Calculated properties

When orthorhombic LuNi in Pnma is calculated with r2SCAN+rVV10, the ΔHf is -0.46 eV per atom. When it is measured, the formation enthalpy is -95 kJ/mol (give or take 0.023, by high-temperature direct synthesis calorimetry).
When monoclinic Ca2Pd3Sb2 in C2/m is calculated with hybrid DFT (HSE06) (remark: doubtful: it includes the strain energy of another functional's geometry), the ΔHf is -0.92 eV per atom.
We ran hybrid DFT (HSE06) on monoclinic ScNaV2O7 in C2 and found that its ΔHf is -2.79 eV per atom.
We ran DFT (PBEsol) on ZrSSe in Pnma and found that its ΔHf is -1.46 eV per atom.
We ran DFT (r2SCAN) on monoclinic Eu2Ca4Sn5Pb3 in C2 and found that its ΔHf is -0.59 eV per atom.
We ran r2SCAN+rVV10 on D019 WIr3 in P63/mmc and found that its ΔHf is -0.36 eV per atom.
We ran DFT (r2SCAN) on monoclinic HgSb2SeSCl2 in Cm and found that its ΔHf is -0.50 eV per atom.
When orthorhombic RbNaCdTe2 in Cccm is calculated with vdW-DF-cx, the ΔHf is -0.86 eV per atom.
When monoclinic Sn4Ge4Se3STe4 in Cm is calculated with r2SCAN+rVV10, the ΔHf is -0.23 eV per atom.
When IrZnIn2 in P63/mmc is calculated with DFT (PBEsol), the ΔHf is -0.15 eV per atom.
When monoclinic Na5SbO5 in C2/m is calculated with DFT (PBEsol), the ΔHf is -1.60 eV per atom.
When cubic Fe3CoSn4 in Im-3m is calculated with DFT (r2SCAN) (remark: not the ground state; doubtful: it includes the strain energy of another functional's geometry), the ΔHf is 0.50 eV per atom.
When orthorhombic Zn3SSeTe in Imm2 is calculated with rSCAN (remark: doubtful: it includes the strain energy of another functional's geometry), the ΔHf is -0.75 eV per atom.
When orthorhombic NbMoSe4 in Pmma is calculated with DFT (LDA) (remark: doubtful: it includes the strain energy of another functional's geometry), the ΔHf is -0.79 eV per atom.
When orthorhombic FeMn5Pt4 in Amm2 is calculated with PET-OMat-S (machine-learned potential) (remark: doubtful: it relaxed to a cell whose proportions differ from the given one's by over 8%), the ΔHf is -0.13 eV per atom.
We ran PET-OMat-S (machine-learned potential) on tetragonal SrCa2LaIr in P4/mmm and found that its ΔHf is -0.30 eV per atom.
When Pt6CuNi3Al6 in I4mm is calculated with PET-OMat-S (machine-learned potential), the ΔHf is -0.54 eV per atom.
We ran DFT (PBEsol) on tetragonal TaNbCrFe in P4mm and found that its ΔHf is -0.09 eV per atom.
We ran DFT (LDA) on monoclinic Ca3HfSn2N6 in C2/m (remark: doubtful: it includes the strain energy of another functional's geometry) and found that its ΔHf is -1.14 eV per atom.
When hexagonal Sc4C2SbTe in P-6m2 is calculated with DFT (r2SCAN), the ΔHf is -0.98 eV per atom.
We ran DFT (r2SCAN) on monoclinic SrLaF5 in C2/c and found that its ΔHf is -4.36 eV per atom.
When a free-standing 2D crystal of triclinic SnAu2F8 in P-1 (1L) is calculated with HSE06+D3(BJ) (remark: doubtful: it includes the strain energy of another functional's geometry), the ΔHf is -1.48 eV per atom.
When orthorhombic VNb2TaO8 in Imm2 is calculated with DFT (PBEsol) (remark: not the ground state; doubtful), the ΔHf is -2.61 eV per atom.
We ran OFR2 on monoclinic MgHgZn2SeS3 in Cm and found that its ΔHf is -0.83 eV per atom.